Calculated properties

According to r²SCAN, Nb2CaO6 [P21/c, #14] has a shear modulus G of 66 GPa and a tensile modulus of 169 GPa.
At the HSE06+D3 level, Ga2Mg2S5 [P-3m1, #164] (temperature: 300) shows a lattice thermal conductivity along the c axis at room temperature (BTE, HSE06) of 2.18 W m⁻¹ K⁻¹.
At the r²SCAN level, VCa6O8 [Fm-3m, #225] shows a mass density of 3.36 g/cm3, a decomposition energy (negative if stable) of 32 meV/atom and an E_coh per atom of 5.78 eV/atom.
At the HSE06 level, CdSm3N [Pm-3m, #221] shows a ΔE_f of -0.84 eV/atom.
According to r2SCAN+rVV10, super-Cmcm InSb has a shear modulus G of 20 GPa and a tensile modulus of 52 GPa. Measurements on InSb (F-43m) find a shear modulus of 22.1 GPa (isotropic average of measured elastic constants). Measurements on InSb (zincblende, F-43m) find a Young's modulus of 61.9 GPa (isotropic polycrystal average).
According to r2SCANh, Hg2GeSiP4 [I-4] has an average volume per atom of 21.6 Å^3/atom.
According to r²SCAN, the (103) surface of Ca2HgZnS4 [I-4] has a surface formation energy of 0.44 J m-2.
According to r2SCAN+rVV10, Hf3N4 [Pnma, #62] has a bulk modulus of 224 GPa. As measured, Hf3N4 (cubic (c-Hf3N4), I-43d) has a bulk modulus of 227 GPa.
At the r²SCAN level, Gd2AsO5 [P-1, #2] shows a bulk modulus of 78 GPa.
At the isotropic Eliashberg theory in PBEsol level, MoScSi [Pnma, #62] shows a superconducting T_c within the isotropic approximation to Eliashberg theory of 0.0 K.
According to r²SCAN, CuGeAsTe [Pca21, #29] has a mass density of 5.79 g/cm3, a decomposition energy (negative if stable) of 26 meV/atom, an E_coh per atom of 3.30 eV/atom and a total density of states (TDOS) at E_F of 0.02 per eV per atom.
According to r²SCAN, TiHfN2 [R-3m, #166] has a shear modulus G of 178 GPa and a tensile modulus of 439 GPa.
At the r²SCAN level, MnNb3S6 [P6322] shows a highest magnetic moment on any atom of 4.13 Bohr magnetons, a volume magnetization μ_0M of 0.27 T, a magnitude of the spin polarization at the Fermi level of 55 % and an energy gain of the FM state over the most stable alternative spin configuration of 19 meV per magnetic atom.
At the r²SCAN level, MgIrBr6 [C2] shows a shear modulus G of 6 GPa and a tensile modulus of 16 GPa.
At the r²SCAN level, Sr3Rh2O7 [I4/mmm] shows a mean interband contribution to Im ε between 800 and 2500 nm of 1.2, an average 700–1350 nm optical absorption per particle volume for a small spherical nanoparticle in water of 14.9 μm² per μm³ and an average 400–700 nm optical absorption per particle volume for a small spherical nanoparticle in water of 18.9 μm² per μm³.
According to r2SCAN+U, with HSE06's ε∞, C-type FeP3O9 has a low-frequency dielectric constant of 7.0.
At the Boltzmann equation in r2SCAN+U level, juangodoyite Na2CuC2O6 (remark: without scattering by spins) shows a ratio of maximum to minimum directional lattice thermal conductivity at room temperature from the Boltzmann transport equation with r2SCAN+U of 1.51, a lowest directional κ_L at room temperature (r2SCAN+U, phonon BTE) of 1.20 W m⁻¹ K⁻¹, a Tr(κ_ph)/3 at room temperature from the phonon Boltzmann equation at the r2SCAN+U level of 1.54 W m⁻¹ K⁻¹ and an average κ_lat (r2SCAN+U, 300 K, grain size 50 nm) of 1.2 W m⁻¹ K⁻¹.
At the r²SCAN level, a (10-1)-oriented MoTa12O33 surface [C2, #5] shows an E_vac − E_VBM of 5.57 eV.
According to r2SCAN+U, AlNiKF6 [Imma, #74] has a highest magnetic moment on any atom of 1.75 Bohr magnetons, a volume magnetization μ_0M of 0.00 T and an energy gain of the FM state over the most stable alternative spin configuration of -3 meV per magnetic atom.
According to r²SCAN, Ga7Ca2Ge [P-4m2, #115] has an average volume per atom of 20.2 Å^3/atom.
According to r²SCAN, Bi4O7 [P-1, #2] has an average volume per atom of 15.6 Å^3/atom. Experimentally, it has a volume of 15.47 Å³/atom (diffraction).
At the a photodiode's simulation (drift-diffusion, with HSE06's gap and carriers and r2SCAN+rVV10's spectrum) level, Sr3Ba3Sb2N2 [P63/mmc, #194] (remark: for evenly absorbed light, since the calculation absorbs none) shows a photodiode cut-off frequency of 3.64 GHz and a J_sat of 1414.9 A/cm².
According to Boltzmann equation in r2SCAN+rVV10, BiAl2Sb [I-42d, #122] has a relative coherence contribution to the lattice thermal conductivity at room temperature (BTE, r2SCAN) of 0.49 %, a ratio of maximum to minimum directional lattice thermal conductivity at room temperature from the Boltzmann transport equation with the r2SCAN functional of 1.13, a minimum principal component of κ_ph(300 K) from the BTE at the r²SCAN level of 16.86 W m⁻¹ K⁻¹, a r2SCAN Boltzmann-equation mean phonon linewidth relative to frequency at room temperature of 0.27 % and a direction-averaged lattice thermal conductivity κ_L at room temperature from dispersion-corrected r2SCAN of 18.35 W m⁻¹ K⁻¹.
According to isotropic Eliashberg theory in r2SCAN, YB [R-3m, #166] has an isotropic Eliashberg T_c (r2SCAN, SOC-corrected where applicable) of 4.2 K.
According to r2SCAN+rVV10, Ag3Rb3P2 [R-3m, #166] has a largest principal value of the r2SCAN BTE lattice thermal conductivity tensor at room temperature of 0.92 W m⁻¹ K⁻¹.
At the r²SCAN level, ZrLuGe4 [Amm2, #38] shows a mass density of 8.08 g/cm3, a decomposition energy (negative if stable) of -7 meV/atom, an E_coh per atom of 4.87 eV/atom and a total density of states (TDOS) at E_F of 0.27 per eV per atom.
According to r²SCAN, a (111)-oriented Ca2Si2Sb3P surface [C2, #5] has a surface formation energy of 0.56 J m-2.
At the r2SCAN+U level, MnMgO4 [Cmcm, #63] (remark: without scattering by electrons or spins; metallic, and in good metals electrons carry most of the heat; the lattice part leaves out scattering by electrons, so may be too high) shows an a-axis lattice thermal conductivity κ_lat at room temperature (r2SCAN+U, phonon BTE) of 8.35 W m⁻¹ K⁻¹, a r2SCAN+U phonon thermal conductivity in the b direction at room temperature from the Boltzmann transport equation of 5.31 W m⁻¹ K⁻¹, a κ_ph ∥ c (300 K, BTE, r2SCAN with Hubbard U) of 5.76 W m⁻¹ K⁻¹, a r2SCAN+U Boltzmann-transport lattice thermal conductivity κ_l along the highest-κ direction at room temperature of 8.35 W m⁻¹ K⁻¹ and an average κ_L at room temperature without isotope scattering (r2SCAN+U, phonon BTE) of 6.50 W m⁻¹ K⁻¹.
According to r²SCAN, Zr2Se2S [C2/m, #12] has a bulk modulus of 77 GPa.
According to r2SCAN+rVV10, a (01-18)-oriented Y4As3 surface [R-3m, #166] has a surface formation energy of 0.90 J m-2.
According to r²SCAN, K2BaO2 [P-3m1] has a net magnetic moment μ of 0.00 Bohr magnetons per atom.
At the Boltzmann equation in r2SCAN+U, with Ga's mass set to 52 level, MnGa2O4 [Fd-3m] (temperature: 300, mass of: Ga, mass: 52.0) (remark: without scattering by spins) shows a b-axis lattice thermal conductivity κ_l at room temperature from Boltzmann transport theory in r2SCAN+U, with one element assigned a different mass of 15.86 W m⁻¹ K⁻¹ and a κ_L along c at room temperature (r2SCAN+U BTE, modified mass for one element) of 15.86 W m⁻¹ K⁻¹.